Calculated properties

r2SCAN+D3(BJ) run on monoclinic Al3Ti6CN2 (space group Cm) finished: DOS within ~0.4 eV of EF = 0.437 states/eV per atom, ΔH_mix relative to Ti2AlN (R3m) and Ti2AlC (R3m) = -9.565 meV per atom
HSE run on cotunnite (PbCl2) (space group Pnma), at 4 GPa finished: computed band gap Eg = 4.69 eV [measured: PbCl2 (Pnma): band gap = 4.86 eV (probably a direct gap, at an unstated temperature, from optical spectra, on microcrystals embedded in NaCl)]
r²SCAN run on monoclinic SnSrTe2 (space group Cm) finished: atomic volume = 36.4 Å³ per atom
HSE run on monoclinic AgAu4Ti (space group C2/m) (remark: doubtful: it includes the strain energy of another functional's geometry) finished: E_f = -0.17 eV per atom
r²SCAN run on MgV2S6 (space group C2/m), +3% biaxial strain in the (001) plane finished: atomic volume = 23.9 Å³ per atom
PET-MAD-S 1.6 (machine-learned potential) run on orthorhombic K3CsH3Br (space group Pmmm) finished: Debye temperature (elastic) = 183.1 K
GGA-PBEsol run on hexagonal Ga2S3 (space group P61), (11-20) in-plane biaxial strain of +2%, no out-of-plane cell relaxation finished: longest Ga–X distance (X = first-shell neighbor) = 2.348 angstrom
WC run on B3 BeSe, sheared by +2.25% between the [001] and [110] axes finished: E_strain = 1.781 meV per atom, shear component of the stress tensor = 1.490 GPa
rVV10 run on trigonal Ga3InTe3S (space group P3m1), at 1 GPa finished: atomic volume = 29.6 Å³ per atom
r2SCAN+rVV10 run on rhombohedral MoF3 (space group R-3c) (remark: not the ground state; doubtful: it relaxed to a cell whose proportions differ from the given one's by over 8%) finished: maximum local spin moment = 2.011 Bohr magnetons [measured: ordered moment = 3 μB (rhombohedral VF3 type, for Mo, approximate, neutron diffraction)]
GGA-PBEsol run on monoclinic TiSi3O8 (space group C2/m) finished: atomic volume = 8.5 Å³ per atom
SG4 run on hexagonal GaInSSe (space group P63mc), sheared by +1.5% between the [1-100] and [0001] axes finished: computed direct band gap = 0.773 eV
SCAN run on NaCl-type GaTe finished: DOS within ~0.2 eV of EF = 0.369 states/eV per atom, mean magnitude of the group velocity on the Fermi surface = 12.36 10⁵ m/s
r²SCAN run on trigonal Cd2MgAs2 (space group P-3m1) finished: computed band gap Eg = 0.36 eV
r²SCAN run on tetragonal MgLi2SiSe4 (space group I-4) finished: me* = 0.71 m₀
HSE run on tetragonal AuK2Cl4 (space group P4/mmm) (remark: doubtful: a missing or small moment may come from starting with too little spin, or none) finished: DOS within ~0.4 eV of EF = 0.328 states/eV per atom
HISS run on chalcopyrite-type CuPN2, uniaxial strain ε = -1.2% along [001] finished: computed band gap Eg = 3.97 eV
GGA-PBEsol run on triclinic Ag4S3O3 (space group P1) finished: atomic volume = 16.2 Å³ per atom
LDA run on tetragonal Pt2MnSc (space group I4/mmm) finished: DOS within ~0.2 eV of EF = 0.579 states/eV per atom, mean magnitude of the group velocity on the Fermi surface = 3.935 10⁵ m/s, spin polarisation in the vicinity of the Fermi level = -52.41 %, maximum local spin moment = 3.704 Bohr magnetons
PET-MAD-S 1.6 (machine-learned potential) run on monoclinic AlInTe3 (space group Cc) finished: shear modulus (VRH average) = 14.91 GPa, isotropic Young's modulus in the Voigt–Reuss–Hill (VRH) scheme = 36.46 GPa, VRH Poisson's ratio = 0.222, isotropic aggregate VP = 2.888 km s⁻¹, shear sound speed (polycrystalline) = 1.726 km s⁻¹, Debye temperature (elastic) = 174.2 K
AM05 run on TiAl (space group Fd-3m) finished: atomic volume = 16.0 Å³ per atom
LDA run on trigonal AuWTi (space group P-3m1) finished: computed band gap Eg = 0.00 eV
OFR2 run on HoCo3B2 (space group P6/mmm), +1.5% uniaxial strain along [11-20] (remark: doubtful) finished: DOS within ~0.2 eV of EF = 0.572 states/eV per atom, spin polarisation in the vicinity of the Fermi level = -23.07 %
LDA run on tetragonal CuPdSrGe2 (space group I-4m2), at 16 GPa finished: DOS within ~0.2 eV of EF = 0.443 states/eV per atom
r2SCAN+D3(BJ)-ATM run on KLuO2 (space group P63/mmc) finished: computed direct band gap = 4.327 eV
r²SCAN run on hexagonal Hf2SiN (space group P63/mmc) finished: atomic volume = 14.7 Å³ per atom
PET-OMAD-S (machine-learned potential) run on wurtzite CdS (space group P63mc) finished: minimum optical phonon frequency ω_min at the Γ point (imaginary modes negative) = 41.45 cm⁻¹
GGA-PBEsol run on Si7C (space group Pmm2), -2.4% uniaxial strain along [100] finished: atomic volume = 16.9 Å³ per atom
mBEEF run on tetragonal Al4In2Ag3Li3Se12 (space group I-4) (remark: doubtful: it includes the strain energy of another functional's geometry) finished: E_f = -0.90 eV per atom
HSE run on rhombohedral Al4C3 (space group R-3m), (10-10)-plane biaxial strain: -1% finished: computed band gap Eg = 2.07 eV [measured: unstrained Al4C3 (R-3m): band gap = 2.3 eV (single crystal, optical absorption)]
PET-OMAD-S (machine-learned potential) run on tetragonal InIr3 (space group I4/mmm) finished: shear modulus (VRH average) = 143.6 GPa, isotropic Young's modulus in the Voigt–Reuss–Hill (VRH) scheme = 376.6 GPa, elastic stiffness coefficient c11 = 469.3 GPa, elastic stiffness coefficient c12 = 257.5 GPa, elastic stiffness coefficient c13 = 264.9 GPa, elastic stiffness coefficient c33 = 482.2 GPa
PBEsol+D3(BJ) run on Cs2Mg2PAs (space group P4mm) finished: computed direct band gap = 1.277 eV